Simulation summary

* fcc Cu, +0.8% strain applied along the [110] axis: PET-OMat-S (machine-learned potential) volume per atom 12 Å³ per atom [experimental value: unstrained Cu (Fm-3m): volume = 11.60 Å³/atom (diffraction)]
* Ca2HfPbO6 in P4/mmm: TPSS volume per atom 14 Å³ per atom
* KLiTa2O6 in R3: DFT (PBE) volume per atom 13 Å³ per atom
* GeSiW in Cmcm: DFT-LDA volume per atom 14 Å³ per atom
* Ca4PSbO in I4mm, -0.8% biaxial strain in the (001) plane: PBE+D3(BJ) volume per atom 23 Å³ per atom
* Mg2CdZnTe4 in P3m1: PET-OMAD-S+D3(BJ) (machine-learned potential) volume per atom 31 Å³ per atom
* Mo3P in I-42m, -1.2% equibiaxial strain in (001): PET-OMat-S (machine-learned potential) volume per atom 14 Å³ per atom [experimental value: unstrained Mo3P (I-42m): volume = 14.46 Å³/atom (173 K, diffraction)]
* hexagonal Si2W, -4.5% equibiaxial strain in (0001): r2SCAN meta-GGA volume per atom 13 Å³ per atom [experimental value: unstrained Si2W (I4/mmm): volume = 13.48 Å³/atom (diffraction)]
* O3PbZr in P4mm: DFT (PBE) volume per atom 15 Å³ per atom [experimental value: O3PbZr (Pbam): volume = 14.27 Å³/atom (100 K, diffraction)]
* 3C-CSi, -1% strain applied along the [001] axis: r2SCAN meta-GGA volume per atom 10 Å³ per atom [experimental value: unstrained CSi (F-43m): volume = 10.35 Å³/atom (diffraction)]
* NbReSi4 in C2/m, +1.6% equibiaxial strain in (001): PET-OMAD-S (machine-learned potential) volume per atom 14 Å³ per atom
* ZrO2 in Pca21: SevenNet-l3i5 (machine-learned potential) volume per atom 12 Å³ per atom [experimental value: volume = 11.28 Å³/atom (diffraction)]
* V6Ni16Ge7 in Fm-3m: DFT (PBE) volume per atom 12 Å³ per atom
* Mg2S6ScTa in Fm-3m: PET-OMAD-S (machine-learned potential) volume per atom 22 Å³ per atom
* F12Mg4NaRb3 in Im-3m, +2.25% equibiaxial strain in (111): PET-OMat-S (machine-learned potential) volume per atom 14 Å³ per atom
* IrO2 in P42/mnm, -4.5% uniaxial strain along [001]: DFT (PBEsol) volume per atom 10 Å³ per atom [experimental value: unstrained IrO2 (P42/mnm): volume = 10.68 Å³/atom (diffraction)]